Calculated properties

At the DFT-r2SCAN level, tetragonal AgTlCoCl4 [No. 82] (spins parallel) shows a volume per atom of 30 Å3/atom. According to SevenNet-0 (machine-learned potential), tetragonal BaLaFeRuO6 [No. 112] has a volume per atom of 13 Å3/atom. At the DFT-r2SCAN level, monoclinic Ga2Al4N3P3 [No. 8] (+2% biaxial strain in the (100) plane) shows a volume per atom of 15 Å3/atom. According to r2SCAN+D3(BJ), orthorhombic C4H12Si [No. 62] (at 8 GPa) has a volume per atom of 6 Å3/atom. According to Stillinger-Weber (force field), rhombohedral Cd2HgZn2Te5 [No. 160] (R3m order with 30% unlike pairs) has a volume per atom of 32 Å3/atom. According to vdW-DF2, trigonal carbon diselenide [No. 164] has a volume per atom of 20 Å3/atom. At the r2SCAN+rVV10 level, tetragonal Os4Au5 [No. 139] shows a volume per atom of 16 Å3/atom. At the EAM (force field) level, cubic TaNi7 [No. 225] (+3% uniaxial strain along [110]) shows a volume per atom of 12 Å3/atom. At the MACE-MPA-0 (machine-learned potential) level, Hf2SeS [P-3m1] shows a volume per atom of 18 Å3/atom. According to PET-OMat-S (machine-learned potential), tetragonal HfRhNiZn [No. 119] has a volume per atom of 15 Å3/atom. According to DFT-HSE06, orthorhombic ordered Ga0.5Al0.5As [No. 26] has a volume per atom of 23 Å3/atom. According to CHGNet 0.3.0 (machine-learned potential), orthorhombic U2TlSe6 [No. 71] (+1.2% biaxial strain in the (001) plane) (remark: doubtful: it relaxed to a cell whose proportions differ from the given one's by over 8%) has a volume per atom of 28 Å3/atom. Experimentally, unstrained U2TlSe6 (Immm) has a volume of 26.97 Å³/atom (100 K, diffraction). At the DFT-PBEsol level, TiHf2TaO8 [C222] (remark: not the ground state) shows a volume per atom of 13 Å3/atom. According to DFT-PBEsol, Co2Ag3Al2 [C2/m] (-1.6% biaxial strain in the (001) plane) has a volume per atom of 14 Å3/atom. According to MS-PBEl, tetragonal HgGaTe2 [No. 140] has a volume per atom of 29 Å3/atom. According to DFT-r2SCAN, tetragonal HfZr2Zn3 [No. 123] has a volume per atom of 18 Å3/atom. According to SevenNet-l3i5 (machine-learned potential), rhombohedral LuKO2 [No. 166] has a volume per atom of 18 Å3/atom. According to MS-PBEl, cubic PtSbS [No. 198] has a volume per atom of 20 Å3/atom. According to DFT-PBEsol, rhombohedral EuCa6 [No. 148] (+2.4% biaxial strain in the (0001) plane) has a volume per atom of 42 Å3/atom. At the HSE06+D3 level, triclinic C8H8OSe2 [No. 2] shows a volume per atom of 11 Å3/atom. At the N12 level, orthorhombic W2Co3PtNi2 [No. 25] (+0.75% uniaxial strain along [001]) shows a volume per atom of 12 Å3/atom. At the DFT-PBEsol level, Ni5Ge [C2/m] (+1% biaxial strain in the (100) plane) shows a volume per atom of 11 Å3/atom. According to DFT-r2SCAN, trigonal In4Al2N3As3 [No. 156] has a volume per atom of 20 Å3/atom. According to r2SCAN+D3(BJ), triclinic C4H4TlI3N2 [No. 2] (at 2 GPa) has a volume per atom of 18 Å3/atom. According to DFT-r2SCAN, BaCaCdSb2 [Cmc21] (+3% uniaxial strain along [100]) has a volume per atom of 34 Å3/atom. At the MACE-MPA-0 (machine-learned potential) level, orthorhombic CdSnBi2 [No. 59] shows a volume per atom of 30 Å3/atom. At the rVV10 level, orthorhombic WTe3 [No. 63] shows a volume per atom of 27 Å3/atom. According to DFT (LDA), B2 CoFe [Pm-3m] has a volume per atom of 11 Å3/atom. In the lab, it shows a volume of 11.66 Å³/atom (diffraction). At the GFN1-xTB (tight binding) level, trigonal NbMo3S7Se [No. 156] (remark: doubtful: it relaxed to a cell whose proportions differ from the given one's by over 8%) shows a volume per atom of 18 Å3/atom. According to DFT-HSE06, KIrTe2 [R-3m] has a volume per atom of 28 Å3/atom. At the DFT-r2SCAN level, orthorhombic Ga5Al3PSb7 [No. 25] shows a volume per atom of 28 Å3/atom. At the rVV10 level, monoclinic C2N4O4Te3 [No. 15] (at 6 GPa) (remark: doubtful: the cell isn't fully relaxed) shows a volume per atom of 14 Å3/atom.